magnesium potassium gallium sulfide (Mg2KGaS4) (space group No. 121) by PET-MAD-S 1.6 (machine-learned potential) => bulk modulus 42 GPa
tungsten iron cobalt silicide (WFeCoSi) (space group No. 216) by PET-OMat-S (machine-learned potential) => bulk modulus 247 GPa
VWSi2C4 (space group No. 156) by PBEsol => bulk modulus 230 GPa
Nb3Mo intermetallic (space group No. 123) by PET-OMAD-S (machine-learned potential) => bulk modulus 171 GPa [measured: Nb0.75Mo0.25 (alloy, Im-3m): bulk modulus 188.8 GPa (298 K, ultrasonic pulse superposition)]
Mo3SSe5 (space group No. 156) by r²SCAN+rVV10 => bulk modulus 46 GPa
MgCo2Al3 intermetallic (space group No. 123) by MACE-MPA-0 (machine-learned potential) => bulk modulus 106 GPa
CaHfN2 (space group I-42d) by PBEsol => bulk modulus 84 GPa
Ti8FeRuPd2 (space group I4/mmm) by PBEsol => bulk modulus 164 GPa
Ba2SrS3 (space group P-3m1) by MACE-MPA-0 (machine-learned potential) => bulk modulus 44 GPa
HfNbMo2 intermetallic (space group No. 123) by PET-OMAD-S (machine-learned potential) => bulk modulus 165 GPa
Zr3SeS (space group No. 63) by rVV10 => bulk modulus 70 GPa
zirconium aluminum boride (Zr4Al5B3) (space group No. 187) by PET-OMAD-S (machine-learned potential) => bulk modulus 131 GPa
Nb3W3Ge2Si (space group No. 189) by MACE-MPA-0 (machine-learned potential) => bulk modulus 230 GPa
Sn6SiO8 (space group No. 216) by PBEsol => bulk modulus 42 GPa
Ti6Zn4AlCd intermetallic (space group No. 12) by PET-OMat-S (machine-learned potential) => bulk modulus 103 GPa
Sc2Co3Pt intermetallic (space group No. 166) by SevenNet-l3i5 (machine-learned potential) => bulk modulus 152 GPa